When W2RuAl5 (P4/mmm) is calculated with AM05, the density of electronic states g(E) within roughly 0.2 eV on either side of the Fermi level is 0.557 states/eV per atom.

We ran WC on C15 ZrV2 (Fd-3m, cubic) and found that its density of electronic states g(E) within roughly 0.2 eV on either side of the Fermi level is 1.853 states/eV per atom.

When TiNbCo4 (F-43m) is calculated with PBE, the density of electronic states g(E) within roughly 0.2 eV on either side of the Fermi level is 1.491 states/eV per atom, the spin polarization ratio near the Fermi energy is -7.68 % and the largest on-site spin moment is 0.335 μ_B.

When Ta2Nb2C2TeS (Pmm2, orthorhombic) (+3% [010] uniaxial strain) is calculated with RPBE, the density of electronic states g(E) within roughly 0.2 eV on either side of the Fermi level is 0.381 states/eV per atom and the axial stress under uniaxial loading (tensile positive) is 8.203 GPa.

When Hg2Sb2Te5 (P-3m1, trigonal) is calculated with LDA (VWN) (remark: doubtful), the density of electronic states g(E) within roughly 0.2 eV on either side of the Fermi level is 0.255 states/eV per atom.

We ran PBE on γ-TiCu (P4/nmm) and found that its density of electronic states g(E) within roughly 0.2 eV on either side of the Fermi level is 0.618 states/eV per atom.

We ran PBE+D3(BJ) on HgBiO2 (P4mm) and found that its density of electronic states g(E) within roughly 0.2 eV on either side of the Fermi level is 1.010 states/eV per atom and its average Fermi velocity is 1.577 10⁵ m/s.

We ran AM05 on TiNb2Si6 (C222, orthorhombic) and found that its density of electronic states g(E) within roughly 0.2 eV on either side of the Fermi level is 0.252 states/eV per atom.

We ran optB88-vdW on GeSe2 (P-3m1) and found that its density of electronic states g(E) within roughly 0.2 eV on either side of the Fermi level is 0.324 states/eV per atom, its average Fermi velocity is 2.998 10⁵ m/s, its arithmetic mean of the Voigt and Reuss shear moduli is 14.48 GPa, its E_Hill is 37.65 GPa, its elastic stiffness coefficient c11 is 90.82 GPa and its elastic stiffness coefficient c12 is 31.41 GPa. When GeSe2 (amorphous) is measured, the shear modulus is 11 GPa and the Young's modulus is 27.5 GPa.

We ran PBE on fcc Co and found that its density of electronic states g(E) within roughly 0.2 eV on either side of the Fermi level is 1.168 states/eV per atom, its average Fermi velocity is 3.745 10⁵ m/s, its spin polarization ratio near the Fermi energy is -73.74 %, its arithmetic mean of the Voigt and Reuss shear moduli is 102.8 GPa, its E_Hill is 266.1 GPa and its elastic stiffness coefficient c11 is 297.1 GPa. Experimentally, it has a Young's modulus of 199.7 GPa (β (fcc), 298 K) and a C11 of 225 GPa (298 K). Experimentally, Co (P63/mmc) has a shear modulus of 76.532 GPa.

When AgCuIn2 (Pmm2) (at 16 GPa) is calculated with PBEsol, the density of electronic states g(E) within roughly 0.2 eV on either side of the Fermi level is 0.236 states/eV per atom and the average Fermi velocity is 9.770 10⁵ m/s.

When Pt3Zn3Sn2 (P-6m2) (+3% biaxial strain in the (0001) plane, other dimensions held) is calculated with PBEsol (remark: doubtful), the density of electronic states g(E) within roughly 0.2 eV on either side of the Fermi level is 0.394 states/eV per atom.

We ran PBE on GaAlSb2 (C2/m) (remark: doubtful: the k-mesh, or the interpolation on it, may be too coarse) and found that its density of electronic states g(E) within roughly 0.2 eV on either side of the Fermi level is 0.362 states/eV per atom and its average Fermi velocity is 9.311 10⁵ m/s.

When Ca3In (Fm-3m) (-0.75% biaxial strain in the (111) plane) is calculated with r2SCAN, the density of electronic states g(E) within roughly 0.2 eV on either side of the Fermi level is 0.658 states/eV per atom, the average Fermi velocity is 4.225 10⁵ m/s, the energy relative to the unstrained structure is 0.751 meV per atom and the mean in-plane normal stress in the tension-positive convention is -0.524 GPa.

We ran LDA on a sheet of TaSnS3Se (+2% biaxial strain in its plane) and found that its density of electronic states g(E) within roughly 0.2 eV on either side of the Fermi level is 0.350 states/eV per atom.

When NbAs (P63/mmc) is calculated with PBE, the density of electronic states g(E) within roughly 0.2 eV on either side of the Fermi level is 0.601 states/eV per atom.

We ran PBE on AlB2-type HfB2 and found that its density of electronic states g(E) within roughly 0.2 eV on either side of the Fermi level is 0.097 states/eV per atom.

We ran PBEsol+D3(BJ) on SnCdSe2 (P4/mmm, tetragonal) and found that its density of electronic states g(E) within roughly 0.2 eV on either side of the Fermi level is 0.197 states/eV per atom and its average Fermi velocity is 7.455 10⁵ m/s.

We ran LAK on CuAgIn5Sn (P4mm, tetragonal) (at p = 1.5 GPa) (remark: doubtful) and found that its density of electronic states g(E) within roughly 0.2 eV on either side of the Fermi level is 0.322 states/eV per atom.

When B2 HfOs (+2% equibiaxial strain in (111)) is calculated with PBE, the density of electronic states g(E) within roughly 0.2 eV on either side of the Fermi level is 0.140 states/eV per atom, the energy relative to the unstrained structure is 16.25 meV per atom and the mean in-plane normal stress in the tension-positive convention is 7.515 GPa.

We ran revPBE on V3Mn3Pb2 (Pm, monoclinic) (fixed V3Mn3Sn2 cell) (remark: doubtful) and found that its density of electronic states g(E) within roughly 0.2 eV on either side of the Fermi level is 0.723 states/eV per atom, its spin polarization ratio near the Fermi energy is 12.36 % and its largest on-site spin moment is 1.982 μ_B.

We ran revTPSS on Rb2CrF6 (Fm-3m, cubic) (+3% equibiaxial strain in (001)) (remark: doubtful: the average over energy may be far from the value at the Fermi level itself, and can even change the other way) and found that its density of electronic states g(E) within roughly 0.2 eV on either side of the Fermi level is 0.693 states/eV per atom.

We ran AM05 on PdCo3 (R-3m) and found that its density of electronic states g(E) within roughly 0.2 eV on either side of the Fermi level is 1.139 states/eV per atom, its average Fermi velocity is 2.910 10⁵ m/s, its spin polarization ratio near the Fermi energy is -70.63 % and its largest on-site spin moment is 1.874 μ_B.

We ran PBE+SOC on Ta (Im-3m, cubic) and found that its density of electronic states g(E) within roughly 0.2 eV on either side of the Fermi level is 1.353 states/eV per atom and its average Fermi velocity is 5.973 10⁵ m/s.